compound, symmetry, case, theory, remark, result, experimental value
PuPt2, Fd-3m, -, WC, -, computed VBM–CBM gap 0.00 eV, "band gap 0 eV (MgCu2 type, metallic, no gap)"
CB4Cl6O, R3m, at 0.5 GPa, r2SCAN+D3(BJ), -, computed VBM–CBM gap 4.46 eV, -
PbCa2NP, P4/mmm, -, SevenNet-l3i5 (machine-learned potential), -, E_form -0.50 eV per atom, -
ZrSnPtSe6, P3m1, -, rVV10, -, elastic tensor component C33 38.35 GPa; elastic tensor component C44 11.15 GPa; Poisson's ratio (Hill) 0.277, -
Li3TaO4, I-43m, -, HSE06, -, computed VBM–CBM gap 6.08 eV, "Li3TaO4 (alloy, Fm-3m): band gap 4.65 eV"
VNi, P4/nmm, -, AM05, doubtful: it includes the strain energy of another functional's geometry, E_form -0.18 eV per atom, -
BaNi2Ga, P63/mmc, -, r²SCAN, -, density of states within about 0.2 eV of the Fermi energy 0.536 states/eV per atom, -
Xe, Fm-3m, -, r2SCAN+D3(BJ), -, volume per atom 61.2 Å3/atom, -